With HSE06 hybrid DFT, we obtain for BaLa2SnO6 (R3) (-3% uniaxial strain along [0001]) a calculated band gap of 4.8 eV.

With HSE06 hybrid DFT, we obtain for LaCu2Zn2 (I4/mmm, #139) (remark: without LO-TO splitting) a highest zone-center phonon of 176 cm-1.

With r2SCAN+D3(BJ), we obtain for Sb3GaSe3STe2 (Cm, #8) a bulk modulus of 27 GPa.

Calculations on In3Ga2P4As (Imm2, #44) (-1.5% biaxial (001) strain at constant perpendicular cell length) with r2SCAN-L yield an energy relative to the unstrained cell of 5.811 meV/atom and a mean in-plane stress, positive in tension of -2.444 GPa.

Calculations on PbGe (Pmma, #51) with optB88-vdW yield a density of states within about 0.2 eV of the Fermi level of 0.311 states/eV per atom and a mean Fermi velocity of 7.151 10⁵ m/s.

Calculations on VNbWC3 (I4mm) (+0.5% uniaxial strain along [100]) with GGA-PBEsol yield a lowest optical phonon at the zone centre (negative if imaginary) of 135.9 cm⁻¹.

Calculations on Na4SeS (Pmmn) (2 + 2 superlattice) with r2SCAN+D3(BJ) yield a calculated band gap of 2.8 eV.

Calculations on RuAl2 (Fddd) (at 4 GPa) with GGA-PBEsol (remark: doubtful: the gap is so narrow that the bands may be crossed or inverted) yield a calculated band gap of 0.1 eV. Experiment gives RuAl2 (Fddd) at ambient pressure a band gap of 0.3 eV (polycrystal, 95% dense, Arrhenius fit of resistivity above 500 K).

With HISS+SOC, we obtain for LaRu2SiAs (I4mm) a density of states within about 0.2 eV of the Fermi level of 0.310 states/eV per atom.

Calculations on CaZr2Co2 (I4/mmm, #139) with r2SCAN+rVV10 yield a density of states within about 0.2 eV of the Fermi level of 0.786 states/eV per atom.

With HSE06 hybrid DFT, we obtain for MgTlO6I (P312, #149) (at 8 GPa) a lattice constant a of 5.096 Å, a lattice constant c of 4.567 Å, a density of 7.300 g/cm³, a mean distance to the nearest neighbour of 1.915 Å, a shortest distance from O to its first shell of neighbours of 1.857 Å and a longest distance from O to its first shell of neighbours of 2.009 Å.

Calculations on Ba2Ag2SeTeF2 (P4mm, #99) with r2SCAN+D3(BJ)-ATM (remark: without LO-TO splitting) yield a highest zone-center phonon of 260 cm-1.

Calculations on AgInGeTe4 (I-4, #82) with PBEsol+D3 (remark: doubtful: the gap is so narrow that the bands may be inverted) yield a hole mass (harmonic mean over directions) of 0.093 m_e.

With HSE06 hybrid DFT, we obtain for LiSr2NS (P4/mmm) (remark: doubtful: it includes the strain energy of another functional's geometry) a formation energy of -1.2 eV/atom.

Calculations on ordered Cd0.25Zn0.75Se (P-4m2, #115) (ε_biax = -1.5% in the (110) plane) with HSE06 hybrid DFT yield a calculated band gap of 2.0 eV. In the lab, Cd0.25Zn0.75Se (alloy, F-43m) shows a band gap of 2.46 eV (film, 15 K, photoluminescence).

Calculations on LiGaSeS (I2_12_12_1, #24) with AM05 yield a formation energy of -0.9 eV/atom.